tetragonal Ta4Pd (space group I4/mmm) by r²SCAN → volume per atom 17 A^3/atom
La3As2Te (space group Immm) by GGA-PBEsol → volume per atom 30 A^3/atom
GeBiTe3 (space group R-3) by rVV10 → volume per atom 35 A^3/atom
cubic Co3NiSi8 (space group Pm-3m) by r2SCAN+rVV10 → volume per atom 13 A^3/atom
trigonal Li2Nb2Se3S (space group P3m1), -1.5% uniaxial strain parallel to [11-20] by PET-OMAD-S+D3(BJ) (machine-learned potential) → volume per atom 16 A^3/atom
orthorhombic W5Ag (space group Cmmm), (001) biaxial strain, ε = -2% by r²SCAN → volume per atom 16 A^3/atom
cubic ZrMnCoGe (space group F-43m), (001) biaxial strain, ε = +3% by r2SCAN+rVV10 → volume per atom 14 A^3/atom
rhombohedral ZrNb4VN6 (space group R3) by r2SCAN+SOC → volume per atom 11 A^3/atom
Cs3AuBr2 (space group I4/mmm) by PET-MAD-S 1.6+D3(BJ) (machine-learned potential) → volume per atom 47 A^3/atom
tetragonal W4Ru (space group I4/m) by r2SCAN+SOC → volume per atom 16 A^3/atom
alpha-silver gallium oxide by DFT-LDA → volume per atom 12 A^3/atom; vs observed: AgGaO2 (Pna21): volume = 13.59 Å³/atom (293 K, diffraction)
tetragonal Ga2AlNAs2 (space group I-4m2) by r²SCAN → volume per atom 18 A^3/atom
orthorhombic TiSi3C4 (space group Pmm2), (001) biaxial strain, ε = +0.5% by GFN1-xTB (tight binding) → volume per atom 11 A^3/atom
monoclinic aluminum orthophosphate (space group P21), (001) biaxial strain, ε = +2.4% by r²SCAN → volume per atom 16 A^3/atom; vs observed: unstrained AlPO4 (P3121): volume = 12.89 Å³/atom (diffraction)
Sc2TiGa (space group P4/mmm) by GGA-PBEsol → volume per atom 19 A^3/atom
Fe2Pd2Al (space group R-3m) by PET-OMat-S (machine-learned potential) → volume per atom 14 A^3/atom